Calculated properties

Formula  Symmetry  experiment  Theory  V/N [Å^3/atom]
Na5InS4  P21/m, No. 11  -  MACE-MPA-0 (machine-learned potential)  24.2
4H-SnS2  P63mc  -  PBE+D3(BJ)  22.5
NiSb2  Pnnm  volume 20.95 Å³/atom (diffraction)  PET-OMat-S (machine-learned potential)  21.5
Ga5P2As2Sb  R3m, No. 160  -  PBE  23.7
SnHgS2  R3m, No. 160  -  LDA  24.4
CaPtGa  Pnma  volume 20.14 Å³/atom (diffraction)  PET-OMAD-S (machine-learned potential)  19.4
HfTi2  C2/m, No. 12  -  PBEsol  18.4
PbTi3  P63/mmc, No. 194  -  SevenNet-l3i5 (machine-learned potential)  18.7
trimagnesium diphosphide  Pn-3m, No. 224  volume 20.75 Å³/atom (diffraction)  r²SCAN  21.4
elemental iron  Fm-3m, No. 225  volume 11.58 Å³/atom (diffraction)  PET-OMat-S (machine-learned potential)  10.3
TiVO4  I-4m2, No. 119  -  PET-OMat-S (machine-learned potential)  11.6
Hg3Zn5S8  Pm, No. 6  -  PET-OMat-S (machine-learned potential)  22.6
lead hafnium oxide  P4mm, No. 99  PbHfO3 (Pbam): volume 13.97 Å³/atom (diffraction)  PBEsol  14.0
In2Al2GaAs4Sb  Cm, No. 8  -  r²SCAN  26.2
Hf3GeSi2N8  Pm, No. 6  -  PBEsol  13.7
ZrGa2-type TiAl2  -  volume 16.09 Å³/atom (diffraction)  PET-MAD-S 1.6 (machine-learned potential)  15.7
KNaTa2O6  R3, No. 146  -  PW91  14.5
In2Ga4P2Sb3As  P1, No. 1  -  LDA  25.7
lead zirconate titanate 50/50  P4mm, No. 99  -  PBEsol  13.4
In2GaAlSb4  Cm, No. 8  -  PET-OMat-S (machine-learned potential)  33.2
In4AlP2As3  C2, No. 5  -  PET-OMAD-S (machine-learned potential)  25.9
W4Re  R-3m, No. 166  -  EAM (force field)  15.2
ThHf3Pd12  P-3m1, No. 164  -  r²SCAN  16.5
InGa2AlSb4  Cm  -  SevenNet-l3i5+D3(BJ) (machine-learned potential)  29.9